First-principles data

Ir3Si (P4/mmm) / GGA-PBEsol / bulk modulus: 331 GPa
Cr2PdNi3P3 (Amm2) / GGA-PBEsol / volume: 11.4 Å³/atom
ZrHf2S2Se4 (P3m1) / r2SCAN+D3(BJ) / mean electron mass: 0.63 m_e
Pd4Ag (C2/m) / GAM / theoretical band gap: 0.00 eV
SrLaAgAl (F-43m) / GGA-PBEsol / bulk modulus: 45 GPa
Cs3Cu3As2 (R-3m) / PBEsol+D3 / hole mass (harmonic mean over directions): 0.913 m_e
CsBC (P-6m2) / GGA-PBEsol / density: 5.909 g/cm³ / mean distance to the nearest neighbour: 2.183 Å / lattice constant a: 3.040 Å / lattice constant c: 5.468 Å / mean distance from the Cs site to its 18 nearest neighbours: 3.179 Å
WMoRh2 (P4/mmm) / PET-OMAD-S (machine-learned potential) / volume: 14.3 Å³/atom
Sn4Ge2SeS5 (Cm) / GGA-PBEsol / mean distance from Se to its 6 nearest neighbours: 2.867 Å / mean distance from S to its 6 nearest neighbours: 2.828 Å
RhPd5 (P4/mmm) / r²SCAN / volume: 14.7 Å³/atom
CdHg2Zn2Se5 (R3m), +3.6% biaxial strain in the (0001) plane, other dimensions held / r2SCAN+D4 / energy relative to the unstrained cell: 24.30 meV/atom / mean in-plane stress, positive in tension: 3.820 GPa
NbW (Cmmm), at p = 10 GPa / r²SCAN / volume: 16.1 Å³/atom
Rb2AuCuSe2 (C2/m), +2% strain along [001], no Poisson relaxation / GGA-PBEsol / static permittivity: 8.7
K2Au2SeS (Pmc21) / GGA-PBEsol / bulk modulus: 12 GPa
Cu2MoBr6 (R-3), +2.4% (0001) biaxial strain, out-of-plane dimension fixed / HSE06+D3(BJ) / largest spin moment on one atom: 1.680 μB / energy relative to the unstrained cell: 6.358 meV/atom / mean in-plane stress, positive in tension: 1.591 GPa
IrNiCuAl (F-43m) / MACE-MPA-0 (machine-learned potential) (remark: without LO-TO splitting) / top optical phonon: 298 cm-1
YRhS (F-43m) / SCAN+rVV10 / volume: 19.2 Å³/atom
Sc2CdGa (Fm-3m), on the lattice of Sc2ZnGa / r²SCAN / mean distance to the nearest neighbour: 2.884 Å / mean distance from the Cd site to its 8 nearest neighbours: 2.884 Å
chalcopyrite CdGeAs2, uniaxial strain ∥ [110]: +3% / DFT-LDA (remark: without LO-TO splitting) / top optical phonon: 264 cm-1; vs measured: unstrained CdGeAs2 (I-42d): highest zone-centre phonon 273.7 cm⁻¹ (room-temperature micro-Raman)
Na2NiO2 (P-3m1) / CHGNet 0.3.0 (machine-learned potential) (remark: doubtful: it relaxed to a cell whose proportions differ from the given one's by over 8%) / elastic constant C11: 83.07 GPa / elastic constant C12: 31.06 GPa / elastic constant C13: 2.06 GPa / elastic constant C33: -6.69 GPa / elastic constant C44: -4.77 GPa
In3AlAs2Sb2 (Cmm2), uniaxial strain ∥ [010]: +0.5% / BEEF-vdW / volume: 32.0 Å³/atom
SnTe (Pnma), -3% biaxial strain in the (100) plane / HSE / density of states within about 0.2 eV of the Fermi level: 0.044 states/eV per atom
ZrFe5 (F-43m) / GGA-PBEsol / net moment: 1.69 μB/atom
Cu2Sb-type MnAlGe (P4/nmm), uniaxial strain ∥ [001]: +1% / PBEsol+SOC / theoretical band gap: 0.00 eV; vs measured: unstrained MnAlGe (P4/nmm): band gap 0 eV (metallic, no gap)